First-principles data

Crystal & Symmetry & System & Method & Remark & Result & lab value \\
\hline
ordered Sn$_{0.5}$Ge$_{0.125}$Si$_{0.375}$ & #6 & - & GGA-PBE & - & lattice constant a 7.460 angstrom; lattice constant b 4.288 angstrom; lattice parameter c 7.520 angstrom; ρ 4.624 g/cc; mean nearest-neighbour distance 2.568 angstrom; conventional-cell β 109.5 degrees & - \\
Ti-Co-Ni compound TiCo$_2$Ni & #123 & biaxially strained by -0.8% in the (100) plane & r²SCAN & doubtful & net magnetic moment μ 0.45 μB per atom & - \\
NbMoCN & #156 & +3% [1$\bar{1}$00] uniaxial strain & LDA & - & DOS near E$_F$ (about ±0.2 eV) 0.287 states/eV per atom & - \\
ScB$_4$N$_5$ & #160 & - & GFN1-xTB (tight binding) & - & atomic volume 6.8 Å³/atom & - \\
hexagonal GeO$_2$ & - & - & LDA & - & electron effective mass m* 0.39 m0 & - \\
Mn-Al compound Mn$_3$Al & #139 & under biaxial strain of +2% in the (001) plane, other dimensions fixed & GGA-PBE & - & DOS near E$_F$ (about ±0.2 eV) 0.931 states/eV per atom; mean carrier speed at the Fermi energy 2.577 10⁵ m/s; degree of spin polarisation around E$_F$ -50.98 %; largest atomic spin magnetic moment 2.677 Bohr magnetons & - \\
chromium chloride CrCl$_3$ & #148 & lattice parameters set to CrBr$_3$ values & HSE & - & net magnetic moment μ 0.75 μB per atom & unstrained CrCl3 (rhombohedral low-temperature phase, R-3): saturation moment per atom 0.75 μB (in a saturating field, 2 K, magnetization) \\
Nb-Al compound Nb$_3$Al$_5$ & #47 & - & MACE-MPA-0 (machine-learned potential) & - & Hill shear modulus 68.58 GPa; aggregate Young's modulus Y (VRH) 179.3 GPa; Poisson's ratio from the Hill-averaged bulk and shear moduli 0.307; v$_L$ (polycrystal) 6.862 km/s; transverse acoustic velocity v$_T$ in polycrystalline form 3.620 km/s; θ$_D$ from elastic constants 474.2 K & - \\
CO$_2$ & #46 & biaxially strained by -1% in the (010) plane & MACE-MPA-0 (machine-learned potential) & - & atomic volume 9.5 Å³/atom & unstrained CO2 (Pa-3): volume 14.82 Å³/atom (150 K, diffraction) \\
GeSc$_2$S$_4$ & #119 & - & GGA-PBEsol & - & calculated E$_g$ (direct) 0.881 eV & - \\
tantalum niobium vanadium nitride TaNb$_4$VN$_6$ & #123 & at 5 GPa & GGA-PBEsol & - & volume change -1.454 % & - \\
Co-Ni-Cu-Al compound Co$_2$Ni$_2$Cu$_4$Al$_7$ & #156 & biaxially strained by -2.4% in the (0001) plane & GGA-PBE & - & net magnetic moment μ 0.22 μB per atom & - \\
In4SeS3 & Pm & - & PET-OMAD-S+D3(BJ) (machine-learned potential) & - & lowest zone-center optical phonon frequency (negative if imaginary) 33.88 cm^-1 & - \\
ScYO3 & R3c & on the lattice of ScBiO3 & HSEsol & - & calculated E$_g$ (direct) 5.661 eV & - \\
PdO2 & I41/amd & - & GGA-PBE & - & lattice constant a 3.979 angstrom; lattice parameter c 9.770 angstrom; ρ 5.943 g/cc; mean nearest-neighbour distance 1.987 angstrom & PdO2 (rutile, P42/mnm): density 7.44 g/cm³ (powder, pycnometric) \\
manganese iridium nickel nitride Mn$_6$IrNiN$_2$ & #123 & - & GGA-PBE & - & atomic volume 10.5 Å³/atom & - \\
potassium tin selenide K$_2$Sn$_2$Se$_5$ & #15 & at 1.5 GPa & LDA & - & electron effective mass m* 0.39 m0 & - \\
SbNbO$_4$ & #65 & - & HSEsol & - & calculated E$_g$ (direct) 0.977 eV & SbNbO4 (Pna21): band gap 3.1 eV (powder, diffuse reflectance) \\
layered LiNiO$_2$ & #166 & under biaxial strain of +1.5% in the (0001) plane, other dimensions fixed & GGA-PBE & doubtful: the average over energy may be far from the value at the Fermi level itself, and can even change the other way & DOS near E$_F$ (about ±0.2 eV) 0.604 states/eV per atom & - \\
molybdenum chromium nitride Mo$_3$CrN$_4$ & #12 & - & SevenNet-0 (machine-learned potential) & - & atomic volume 9.8 Å³/atom & - \\
ordered LiInSnSb$_{1.5}$As$_{0.5}$ & #42 & - & SevenNet-l3i5 (machine-learned potential) & - & atomic volume 30.8 Å³/atom & - \\
RbTeSeO$_6$ & #74 & - & SevenNet-l3i5 (machine-learned potential) & - & formation energy -0.93 eV atom⁻¹ & - \\
HfS2TaTe2 & - & 2D sheet & GGA-PBEsol & - & workfunction 4.66 eV & - \\
Th-Zn compound ThZn$_2$ & #191 & - & GGA-PBEsol & doubtful & mean carrier speed at the Fermi energy 3.629 10⁵ m/s & - \\